LDA gives Cr3MnSi4 in R3 (-1.6% biaxial strain in the (0001) plane) (remark: doubtful) a max. atomic spin moment ms of 0.135 μB.
PBE+U predicts that orthorhombic CsF6FeGa in Imma, no. 74 has a lattice parameter along the a axis of 7.402 Å, a b of 7.549 Å and a unit cell dimension c of 10.62 Å.
When InLiS2 (Pna21) is measured, the band gap is 3.57 eV (orthorhombic). PBE+D3 gives orthorhombic InLiS2 a calculated band-gap energy of 2.4 eV.
In experiments on O2Ti (anatase, I41/amd), the hole mass is 0.8 m_e (298 K). PBE gives α-PbO2-type O2Ti a hole effective mass (harmonic mean over directions) of 1.528 m_0.
PBEsol predicts that rhombohedral LiNO3 in R-3c, no. 167 (uniaxial [11-20] strain of +0.5%) has a strain energy Es of -0.011 meV atom⁻¹ and a stress along the uniaxial loading direction (positive for tension) of 0.453 GPa.
PBEsol gives Ca2TiSiO6 in Fm-3m (+3% biaxial strain in the (001) plane) (remark: doubtful) a hole effective mass (harmonic mean over directions) of 1.084 m_0.
Measurements on unstrained CdGa2S4 (I-4) find a volume of 22.37 Å³/atom (diffraction). r²SCAN predicts that cubic CdGa2S4 in Fd-3m, no. 227 (uniaxial [001] strain of -1.2%) has a volume per atom of 20 Å³ per atom.
r²SCAN predicts that orthorhombic As2Os in Pnnm, no. 58 (with the lattice vectors of FeAs2) has a bulk modulus of 317 GPa.
Experiment gives unstrained SiC (F-43m) a volume of 10.35 Å³/atom (diffraction). PBEsol predicts that 3C-SiC in F-43m (+0.5% biaxial strain in the (001) plane) has a volume per atom of 10 Å³ per atom.
SevenNet-l3i5 (machine-learned potential) predicts that tetragonal Ba2HfMnO6 in P4/mmm, no. 123 (remark: not the ground state) has a lowest zone-center optical phonon frequency (negative if imaginary) of -166.7 cm-1.
LDA predicts that monoclinic Cr2O7Rb2 in C2/c, no. 15 (uniaxial [010] strain of -1.5%) has a strain energy Es of 0.705 meV atom⁻¹ and a stress along the uniaxial loading direction (positive for tension) of -0.637 GPa.
MACE-MPA-0 (machine-learned potential) gives trigonal CHfMoN in P3m1, no. 156 a volume per atom of 11 Å³ per atom.